DFT results

Formula; Space group; System; Method; Remark; Largest spin moment on one atom [μB]; expt.
TmCd; Pm-3m; -; PBE; -; 1.295; -
Ca2FeTaO6; P4/mmm; -; PBE; doubtful; 2.782; -
Ir5NiZn6B3; Cmcm; -; PBE; -; 0.000; -
RbKCoO2; P2_12_12_1; -; PBE+U; -; 2.500; -
Li4Mn5Sb3O16; Cm; -; r²SCAN; -; 4.520; -
YTiAl2O6; I-42m; on the lattice of YLuAl2O6; PBE; -; 0.875; -
weberite Na2CoGaF7; -; -; r²SCAN; -; 2.770; -
Li3EuAl8; Cmmm; -; PBE+U; -; 6.720; -
Ba2MnHgS4; P4/mmm; +4.5% shear strain between [100] and [001]; HSE06; -; 4.214; -
LiFePO4; Pnma; -; rev-vdW-DF2; not the ground state; 3.580; ordered moment = 4.09 μB (for Fe)
MnRh2O4; Fd-3m; +6.75% shear strain between [001] and [110]; PBE0; doubtful: differences from other cells or methods may come from unequal k-meshes, smearings or other settings; 4.036; -
CuCrO2; C2/m; -; PBEsol; -; 2.617; CuCrO2 (R-3m): ordered moment = 2.8 μB (single crystal, for Cr, 5 K, neutron diffraction)
GdPt3Ge; P4/nmm; -; PBE+U; -; 6.890; -
Ba7FePt2O12; R32; -; PBE+U; -; 3.740; -
LiMn2Se4; Fd-3m; -; HSE06; -; 3.999; -
Na3Ag3CoO4; P6_3mc; -; r²SCAN; -; 2.600; -
CrBr2; C2/m; at 6 GPa; r2SCAN+rVV10; not the ground state; 3.501; -
Mg6CrNi3O12; R32; -; r²SCAN; -; 2.820; -
Sr2HfMnO6; P4/mmm; -3% uniaxial strain along [001]; PBE+U; not the ground state; 3.350; -
NiInF5; Cmcm; -; PBE+U; -; 1.860; -
Ni11CdO16; P-4m2; -; PBE+U; -; 2.020; -
RbMn2VO7; P2/c; -; r²SCAN; -; 2.580; -
Na8Ni5O10; Cm; -; r²SCAN; -; 0.520; -
Bi2FeScO6; R3; -; PBE; -; 3.951; -
Cr2O3; R-3c; -; LDA; -; 2.790; ordered moment = 2.76 μB (corundum, for Cr, extrapolated to 0 K)
Sr2NiTeO6; I4/m; -; r2SCAN+rVV10; not the ground state; 1.672; -
RbFeF3; Pm-3m; -; LDA; not the ground state; 3.688; ordered moment = 4.6 μB (for Fe)
GdRu12C6; R-3m; -; PBE+U; -; 6.890; -
GdYSb2; R-3m; -; PBE; -; 6.777; -
Mn2SeSO8; Amm2; -; PBE+U; -; 4.679; -
MnHg2S3; I-4m2; -; HSE06; -; 4.167; -
Ni13Ga8Ge; C2/m; -; PBE; -; 0.000; -